AgAl in P4/mmm by r²SCAN -> computed band gap 0.00 eV
M-NbO4Y by HSE06@PBE -> computed band gap 5.57 eV; vs experimental value: band gap 4.56 eV (monoclinic fergusonite, powder, 300 K, diffuse reflectance)
In2AsSb in P3m1 by MS2 -> computed band gap 0.00 eV; vs experimental value: InAs0.50Sb0.50 (alloy, zinc blende, F-43m): band gap 0.11 eV (film, 5 K, magneto-infrared transmission)
GeSc2SeTe3 (010) in Imm2, 8.7 Å thick by LDA -> computed band gap 0.21 eV
ordered Ge0.5Si0.5O2 in Pmn2_1 by r²SCAN -> computed band gap 4.02 eV
InGaNSb in R3m by PW91 -> computed band gap 0.00 eV
SiGe2N4 in Imma by HSE06@PBE -> computed band gap 3.45 eV
Al5As5InP in Pm by HSEsol -> computed band gap 1.76 eV
rocksalt PbSe in Fm-3m by GW (G0W0@PBE) -> computed band gap 0.73 eV; vs experimental value: band gap 0.28 eV (cubic)
orthorhombic GeS, freestanding sheet, 2-layer stack by HSE06@PBE -> computed band gap 2.05 eV; vs experimental value: GeS (Pnma): band gap 1.6 eV (nanostructure, 60 layers, absorption edge)
ordered GeSe0.5S0.5 in Pmc2_1 by HSE06 -> computed band gap 1.50 eV; vs experimental value: GeSe0.5S0.5 (alloy, Pnma): band gap 1.28 eV (optical absorption)
ordered Sn0.25Si0.75 in P3 by HSE06@PBE -> computed band gap 0.80 eV
ordered AlP0.5Sb0.5 (11-20) in R3m, 10.3 Å thick by HSE06 -> computed band gap 0.95 eV
Ge2S3Sn (11-20) in P3m1, 5.8 Å thick by PBE -> computed band gap 0.49 eV
tetragonal AgGaS2 by HSE06 -> computed band gap 2.09 eV; vs experimental value: band gap 2.58 eV
reidite (O4SiZr), (001) slab, 10.6 Å thick by HSE06 -> computed band gap 5.67 eV; vs experimental value: bulk O4SiZr (body-centred tetragonal, I41/amd): band gap 6.5 eV (approximate)
InTe, freestanding sheet by WC -> computed band gap 1.36 eV
AgCo (11-20) in P-6m2, 8.0 Å thick by PBE -> computed band gap 0.00 eV
Cd3Sc (0001) in P6_3/mmc, 9.6 Å thick by PBEsol -> computed band gap 0.00 eV
Li2SrGeS4 in I-42m by r²SCAN -> computed band gap 2.55 eV; vs experimental value: band gap 3.75 eV (tetragonal)
GeP in C2/m, freestanding sheet, 1 layer thick by revPBE+D3(BJ) (remark: doubtful: the result may owe much to the strain of another method's geometry) -> computed band gap 1.48 eV; vs experimental value: bulk GeP (C2/m): band gap 0.9 eV
CSi2Sn in R3m by HSE06+D3(BJ)-ATM -> computed band gap 0.29 eV
C5Si6Sn in P31m by PBEsol -> computed band gap 0.64 eV
InGaSe2 in P3m1, sheet, 3 layers by HSE06+D3(BJ) -> computed band gap 1.55 eV